Simulation summary

| crystal | symmetry | case | functional | volume [A^3/atom] | experiment |
|---|---|---|---|---|---|
| orthorhombic Nb₃InN | Cmcm | - | DFT (PBEsol) | 15.7 | - |
| tetragonal Mg₂PdAl | P4/mmm | under uniaxial strain of -2.4% in the [100] direction | EAM (force field) | 18.5 | - |
| orthorhombic BaSrNi₂Zn₂Ge₄ | C222 | under 12 GPa pressure | PET-OMAD-S (machine-learned potential) | 16.7 | - |
| tetragonal DyRu₂Si₂ | I4/mmm | - | PET-OMat-S (machine-learned potential) | 16.7 | volume = 16.04 Å³/atom (diffraction) |
| CaH2 | P42/mnm | - | SevenNet-0 (machine-learned potential) | 15.7 | CaH2 (Pnma): volume = 12.25 Å³/atom (150 K, diffraction) |
| HfZr2Rh3 | Immm | -0.5% biaxial strain in the (001) plane | r2SCAN meta-GGA | 17.8 | - |
| orthorhombic B₄N₃As | Amm2 | - | DFT-LDA | 7.6 | - |
| orthorhombic Fe₃PtMn₄ | Pmmm | - | DFT (PBEsol) | 10.8 | - |
| rhombohedral SrAsH | R3m | - | HSE06 hybrid DFT | 22.4 | - |
| triclinic C₁₀H₈BCl₂N₂ | P-1 | under 4 GPa pressure | r2SCAN+D3(BJ)-ATM | 9.2 | C10H8BCl2N2 (P-1) at ambient pressure: volume = 11.18 Å³/atom (100 K, diffraction) |
| ThCr2Si2-type BaCu₂S₂ | - | - | MACE-MPA-0 (machine-learned potential) | 19.8 | BaCu2S2 (Pnma): volume = 19.51 Å³/atom (diffraction) |
| monoclinic C₁₄H₁₈Cu₂Cl₄N₂ | C2/m | - | r2SCAN+D3(BJ) | 10.7 | - |
| orthorhombic CuAg₅ | Cmmm | ε_biax = +1.5% in the (001) plane | DFT (PBEsol) | 15.9 | - |
| monoclinic Ba₂Zn₂Se₃S | Pm | - | PET-OMat-S+D3(BJ) (machine-learned potential) | 33.9 | - |
| tetragonal TiZrBi | P4/nmm | - | vdW-DF3-opt2 | 22.2 | - |
| orthorhombic Ta₃O₈ | Pmma | under uniaxial strain of +1.5% in the [010] direction | HSE06 hybrid DFT | 13.5 | unstrained Ta3O8 (Pmma): volume = 13.02 Å³/atom (diffraction) |